r2SCAN+D3(BJ) run on wurtzite aluminium nitride finished: V/N = 10.3 Å^3/atom [experimental value: volume 10.43 Å³/atom (diffraction)]
MACE-MPA-0 (machine-learned potential) run on CdZn4Se5 (space group I-4m2, #119) finished: V/N = 24.9 Å^3/atom
PBE run on Ca3PbF8 (space group P4/mmm, #123) finished: V/N = 14.9 Å^3/atom
PBE run on MnRuPtCo (space group P4mm) (remark: not the ground state) finished: V/N = 13.4 Å^3/atom
PET-OMat-S (machine-learned potential) run on BN (space group F-43m) finished: V/N = 5.9 Å^3/atom [experimental value: volume 5.91 Å³/atom (diffraction)]
r²SCAN run on NaO (space group P42/mmc) finished: V/N = 16.0 Å^3/atom [experimental value: NaO (P-62m): volume 12.40 Å³/atom (diffraction)]
PBE run on NaLiTa2O6 (space group R3, #146), +1.5% uniaxial strain along [0001] finished: V/N = 11.8 Å^3/atom
LDA run on stishovite (silicon(IV) oxide) (space group P42/mnm, #136) finished: V/N = 7.7 Å^3/atom [experimental value: volume 7.77 Å³/atom (300 K, diffraction)]